Simulation summary

When neutral copper at an interstitial site (Cu_i) in Ge2Si5 in Imm2, no. 44 (28 atoms per supercell) is calculated with DFT-LDA (remark: doubtful), the total spin magnetic moment of the cell is 0.000 Bohr magnetons and the maximum local spin moment is 0.000 Bohr magnetons.
When the (110) facet of ZrSiO4 in F-43m, no. 216 (slab thickness = 11.7 Å) is calculated with GGA-PBE, the electron affinity χ is 4.35 eV.
When chlorine incorporated on the oxygen sublattice (Cl_O) in NiO in R-3m, no. 166 (1/14 substitution) is calculated with PW91 (remark: doubtful), the total spin magnetic moment of the cell is 0.001 Bohr magnetons and the maximum local spin moment is 1.324 Bohr magnetons.
When the (11-20) facet of AgBiPI in R3m, no. 160 (slab thickness = 4.1 Å) is calculated with GGA-PBEsol, the average distance from each atom to its closest neighbor is 2.552 Å, the film thickness measured between the outermost atomic centers is 2.339 Å and the shortest interatomic distance is 2.431 Å.
When the (11-20) facet of ZnAl3C3 in R3m, no. 160 (slab thickness = 5.1 Å) is calculated with r²SCAN (remark: doubtful: it includes the strain energy of another functional's geometry), the specific surface energy is 1.88 J m⁻².
When MgSnSi2O6 in C2/c is calculated with r²SCAN, the mean interatomic distance between magnesium and its 6 nearest neighbouring atoms is 2.113 Å.
When KRbH2 in P4/mmm, no. 123 is calculated with LAK, the theoretical widest band gap in the vicinity of the Fermi level is 3.258 eV and the theoretical gap between the highest occupied and lowest unoccupied levels is 3.258 eV.
In experiments on Al2O3 (phase not stated), the electron affinity is 1.92 eV. When the (001) facet of θ-Al2O3 in C2/m, no. 12 (slab thickness = 11.0 Å) is calculated with GGA-PBE, the electron affinity χ is 3.79 eV.
In the lab, the (10-10) surface of ZnO (P63mc) shows an electron affinity of 4.6 eV ((10-10) face). When the (10-10) facet of wurtzite ZnO in P63mc, no. 186 (slab thickness = 8.4 Å) is calculated with DFT-LDA, the electron affinity χ is 4.93 eV.
Experimentally, PbO (P4/nmm) has a formation enthalpy of -219 kJ/mol (litharge (red), 298.15 K). When α-PbO in P4/nmm is calculated with SevenNet-l3i5 (machine-learned potential) (remark: doubtful: it includes the strain energy of another functional's geometry), the formation energy is -1.12 eV per atom.
When the (100) surface of IrNiGe2 in Pmn21 (3.6 Å film) is calculated with GGA-PBE (remark: doubtful: it includes the strain energy of another functional's geometry), the specific surface energy is 1.15 J m⁻².
When CoCl2 (R-3m) is measured, the band gap is 3.9 eV (film, 1 layer, scanning tunnelling spectroscopy at low temperature). When a free-standing 2D crystal of CdCl2-type CoCl2 (1 monolayer) is calculated with rev-vdW-DF2 (remark: doubtful: the gap is so narrow that the bands may be crossed or inverted), the theoretical energy band gap is 0.12 eV.
When Ag3InBi2O6 in C2/m is calculated with GGA-PBEsol (remark: doubtful: the cell and its end members may not have kept one structure), the alloy formation enthalpy from the R-3m parent compounds AgInO2 and AgBiO2 is -8.939 meV atom⁻¹.
When WMo2S6 in Cm is calculated with PET-MAD-S 1.6+D3(BJ) (machine-learned potential), the formation energy is -1.05 eV per atom.
We ran GGA-PBEsol on KNaBaSnO4 in P-1, no. 2 and found that its formation energy is -1.85 eV per atom.
When VNbO5 in C2/m, no. 12 is calculated with mBJ (remark: doubtful), the hole conductivity effective mass (directional harmonic mean) is 2.958 m_0.
We ran PW91 on HfNbV4 in R-3m, no. 166 and found that its cell volume per atom is 15.8 A^3/atom.
We ran HSE06@PBE on CdBrI in P3m1, no. 156 and found that its theoretical energy band gap is 2.98 eV.
We ran GGA-PBEsol on lithium incorporated on the cadmium sublattice (Li_Cd) in Cd4SeS3 in P-43m, no. 215 (1/16 substitution) and found that its cell parameter a is 5.852 Å, its doped-site bond distance d_avg, averaged over the 4 nearest neighbours is 2.444 Å and its volume change per atom is -1.430 %.
When a neutral aluminum vacancy defect (v_Al) (site 3 of 5) in TiCuAl4 in Cmmm, no. 65 (24-atom simulation cell, with respect to the elemental phases) is calculated with MACE-MPA-0 (machine-learned potential), the formation energy E_f is 0.94 eV.
When tellurium incorporated on the antimony sublattice (Te_Sb) (next to 1 Ga and 3 In) in InGaSb2 in Cm, no. 8 (+2% equibiaxial strain in (11-20) ∥ cubic {110}, replacing 1 in every 18) is calculated with GGA-PBEsol, the substitution energy E_sub is -0.06 eV.
When the (11-20) surface of In2NP in P3m1 (7.8 Å film) is calculated with HSE, the theoretical lowest direct bandgap is 1.232 eV.
When fluorine incorporated on the oxygen sublattice (F_O) (next to 3 In and 1 Mg) in MgCdIn4O8 in F-43m, no. 216 (12.5% F substitution) is calculated with r²SCAN, the theoretical widest band gap in the vicinity of the Fermi level is 1.532 eV and the theoretical gap between the highest occupied and lowest unoccupied levels is 0.000 eV.
When the (100) facet of HgLiTe in Pnma, no. 62 (slab thickness = 11.8 Å) is calculated with GGA-PBEsol (remark: doubtful: the cells may differ in a second way, such as a distortion that only some of them made, so their differences needn't come from the stated change), the average distance from each atom to its closest neighbor is 2.791 Å, the film thickness measured between the outermost atomic centers is 12.02 Å and the shortest interatomic distance is 2.713 Å.
Experiment gives MgO (Fm-3m) an electron affinity of 1 eV. When the (001) facet of rocksalt MgO (slab thickness = 6.3 Å) is calculated with HSE06@PBE, the electron affinity χ is 1.44 eV.
When P substituting for Si (site 6 of 9) in GeSi3 in P3m1 (2.78% P) is calculated with GGA-PBEsol, the cell parameter a is 3.867 Å, the unit-cell parameter c is 19.05 Å, the doped-site bond distance d_avg, averaged over the 4 nearest neighbours is 2.354 Å and the volume change per atom is -0.317 %.
In experiments on TiN (Fm-3m), the volume is 9.49 Å³/atom (diffraction). We ran MEAM (force field) on rock-salt TiN in Fm-3m and found that its cell volume per atom is 9.6 A^3/atom.
When chlorine incorporated on the oxygen sublattice (Cl_O) (site 3 of 4) in MgZnW2O8 in P2, no. 3 (1/16 substitution) is calculated with r²SCAN, the total spin magnetic moment of the cell is 1 Bohr magnetons and the maximum local spin moment is 0.778 Bohr magnetons.
When a neutral nitrogen vacancy defect (v_N) (next to 3 Ga and 3 Sc) in Sc2InGaN4 in R-3m, no. 166 (32-atom simulation cell, with respect to the elemental phases) is calculated with r²SCAN, the formation energy E_f is 3.62 eV.
When ZnFe15 in Pm-3m is calculated with r²SCAN, the density of electronic states g(E) within roughly 0.4 eV on either side of the Fermi level is 0.691 states/eV per atom, the spin polarisation in the vicinity of the Fermi level is -56.24 % and the maximum local spin moment is 2.735 Bohr magnetons.
We ran PET-OMat-S (machine-learned potential) on HfPdBi in I4mm, no. 107 and found that its formation energy is -0.32 eV per atom.
When the (10-10) facet of delta′-NbN (slab thickness = 7.7 Å) is calculated with GGA-PBEsol, the specific surface energy is 2.52 J m⁻².